First-principles data

crystal; space group; system; functional; remark; result; experiment
CH4; C2/c; -; HSE06+D3; -; theoretical Eg^dir 9.365 eV; -
Mg3Zn2S5; R3m; -; PBEsol+D3(BJ); -; theoretical Eg^dir 2.359 eV; -
gallium aluminum nitride GaAl2N3; #139; -; Hartree-Fock; -; theoretical Eg^dir 13.12 eV; GaAl2N3 (alloy, P63mc): band gap = 4.87 eV (film, optical transmittance and reflectance)
PbHg2ZnTe4; R3m; on the lattice of CdHg2ZnTe4; WC; -; theoretical Eg^dir 0.690 eV; -
AlBP2; #156; at 10 GPa; HSE06; -; theoretical Eg^dir 2.370 eV; -
ordered AuBr0.5I0.5; #113; +1% uniaxial strain along [110]; HSE06+D3(BJ); doubtful: it relaxed to a cell whose proportions differ from the given one's by over 8%; "theoretical Eg^dir 2.727 eV; strain-induced change in total energy 0.145 meV/atom; uniaxial normal stress (compression negative) 0.157 GPa"; -
francium potassium fluoride FrKF2; #166; -; HSE06; -; theoretical Eg^dir 7.067 eV; -
MgO5SiSn; #9; -; optB88-vdW; -; theoretical Eg^dir 3.326 eV; -
ordered Ga0.75Al0.25As0.5Sb0.5; #156; -; HSE06; -; theoretical Eg^dir 0.225 eV; -
CsK2O4P; #121; at 5 GPa; DD-RSH-CAM; -; theoretical Eg^dir 8.778 eV; -
ScGaAl2N4; Cmmm; +1% biaxial strain in the (100) plane; HSE06; -; theoretical Eg^dir 3.592 eV; -
barium indium tungsten oxide Ba3In2WO9; #164; -; r²SCAN+D3(BJ); -; theoretical Eg^dir 2.864 eV; -
francium gallium bismuth oxide Fr2Ga2Bi2O; #12; -; r2SCAN; -; theoretical Eg^dir 0.415 eV; -
Ca4TeSF4; C2/m; on the lattice of Ca4SeSF4; HISS; -; theoretical Eg^dir 3.522 eV; -
Y3H3I2ClBr3; Cm; -; HISS+SOC; -; theoretical Eg^dir 4.814 eV; -
ordered AlP0.8As0.2; #119; -1.2% uniaxial strain along [100]; HSE06; -; theoretical Eg^dir 2.289 eV; -
BeNa2I3Br; Cm; -; LDA; -; theoretical Eg^dir 3.613 eV; -
As2Ga3P; #156; +0.5% uniaxial strain along [0001]; HSE06; -; theoretical Eg^dir 1.689 eV; -
tantalum oxide Ta2O5; #65; +1.6% biaxial strain in the (010) plane; TASK; -; theoretical Eg^dir 3.638 eV; unstrained Ta2O5 (Amm2): band gap = 4.0 eV (powder, diffuse reflectance)
cesium vanadium bromide CsVBr6; #12; -; HSE06; -; theoretical Eg^dir 1.387 eV; -
SrSnSe2; Cm; -; HSE06; -; "theoretical Eg^dir 0.816 eV; mh* (harmonic average over directions) 0.154 m_e"; -
ordered SrZr0.5Ti0.5O3; #12; +1.6% biaxial strain in the (001) plane; PBE0; -; theoretical Eg^dir 4.868 eV; -
ordered BaS0.75Se0.25; #221; -; mBJ; -; theoretical Eg^dir 3.222 eV; -
silver aluminum gallium oxide Ag3AlGa2O6; #12; +2% uniaxial strain along [001]; GW (G0W0@PBEsol); -; theoretical Eg^dir 2.220 eV; -